When Ni3Sn-type Sc3In is calculated with SCAN, the average volume per atom is 22.9 Å^3/atom. As measured, Sc3In (P63/mmc) has a volume of 23.13 Å³/atom (diffraction).
We ran rev-vdW-DF2 on manganese(II) iodide (space group P-3m1) and found that its formation energy from the elements is -0.41 eV/atom. Experimentally, MnI2 (P-3m1) has a formation enthalpy of -58 kcal/mol (298 K).
When C15 ZrFe2 (space group Fd-3m) is calculated with vdW-DF2, the elastic stiffness coefficient c33 is 186 GPa, the elastic stiffness coefficient c44 is 65.2 GPa and the elastic stiffness coefficient c66 is 65.2 GPa.
We ran r2SCAN+D3 on PdCrO2 delafossite and found that its length of lattice vector a is 2.903 Å and its lattice parameter c is 18.151 Å. When it is measured, a = 2.923, c = 18.093 Å (delafossite, 300 K, hexagonal setting, synchrotron X-ray powder diffraction).
We ran r2SCAN+rVV10, corrected for spin-orbit coupling on tetraindium tritelluride (space group Pnnm) and found that its formation energy from the elements is -0.37 eV/atom. In experiments on it, the formation enthalpy is -235.5 kJ/mol (powder, 298.15 K, bomb calorimetry of the reaction with Te to InTe).
We ran DFT-r2SCAN on sodium bromate (space group P213) and found that its energy required to separate the solid into free neutral atoms is 2.79 eV/atom.
We ran DFT-PBEsol on rhenium monosilicide (space group P213) and found that its average volume per atom is 13.5 Å^3/atom. Experimentally, it has a volume of 13.61 Å³/atom (diffraction).
When SrBi2O6 (space group P-31m) is calculated with r2SCAN+D3, the length of lattice vector a is 5.562 Å and the lattice parameter c is 5.315 Å. When it is measured, a = 5.541, c = 5.34 Å (diffraction).
When fluorapatite (calcium fluoride phosphate) is calculated with optB88-vdW, the length of lattice vector a is 9.392 Å and the lattice parameter c is 6.871 Å. Experiment gives it a = 9.38, c = 6.89 Å (H5_7 type).
When platinum diselenide (space group P-3m1) is calculated with HSE06, corrected for spin-orbit coupling (remark: it relaxed far from the starting structure), the formation energy from the elements is -0.48 eV/atom.
When Mo5Ge3 (space group P63/mcm) is calculated with DFT-HSE06, the total magnetic moment per atom is 0.36 μB per atom.
We ran LAK on SrCu2O2 (space group I41/amd) and found that its length of lattice vector a is 5.562 Å and its lattice parameter c is 9.910 Å. When it is measured, a = 5.469, c = 9.826 Å (powder).
We ran r2SCANh on EuRu4Sb12 (space group Im-3) and found that its Eu spin moment is 6.95 μ_B.
We ran r2SCAN-L on C14 Laves phase NbFe2 (space group P63/mmc) and found that its length of lattice vector a is 4.786 Å and its lattice parameter c is 7.982 Å. In experiments on it, a = 4.82, c = 7.87 Å (MgZn2 type, inclusions in sintered Nd-Fe-B magnet).
We ran DFT-r2SCAN on BaAg2SnS4 (space group I222) and found that its length of lattice vector a is 6.862 Å, its lattice constant b is 7.232 Å and its lattice parameter c is 8.188 Å. In experiments on it, a = 6.885, b = 7.122, c = 8.136 Å (single crystal, single-crystal X-ray diffraction, on the paper's own axes).
When Cs2AgF4 (space group Cmce) is calculated with DFT-r2SCAN, the Ag spin moment is 0.56 μ_B.